Calculated properties

At the DFT (r2SCAN) level, KMgCuSe2 in P2/c (at p = 2 GPa) shows a volume of 24.1 Å³/atom.

According to DFT (r2SCAN), ZrSeH2 in R3m has a volume of 12.4 Å³/atom.

According to BEEF-vdW, Ti3S2Te4 in P3m1 (at p = 2 GPa) has a volume of 24.2 Å³/atom.

According to WC, GeSi2 in P-3m1 (biaxially strained by -0.5% in the (0001) plane) has a volume of 20.8 Å³/atom.

According to WC, Cd3Mg2Te5 in R3m has a volume of 34.2 Å³/atom.

At the hybrid DFT (HSE06) level, HfV2Mn in Immm shows a volume of 14.4 Å³/atom.

According to DFT (r2SCAN), Mg6HfO8 in Fm-3m has a volume of 10.5 Å³/atom.

According to hybrid DFT (HSE06), K4ZnSb2 in R-3m has a volume of 43.5 Å³/atom.

According to SevenNet-0 (machine-learned potential), V3CN2 in Ima2 has a volume of 9.5 Å³/atom.

At the DFT (r2SCAN) level, IrCu3 in P-6m2 shows a volume of 12.5 Å³/atom.

According to SevenNet-0 (machine-learned potential), Cu2CdSiS4 in Pmn21 (-1.5% uniaxial strain along [010]) has a volume of 19.5 Å³/atom. In experiments on unstrained Cu2CdSiS4 (Pmn21), the volume is 19.24 Å³/atom (diffraction).

At the PET-OMAD-S (machine-learned potential) level, SnP in I4mm shows a volume of 21.6 Å³/atom.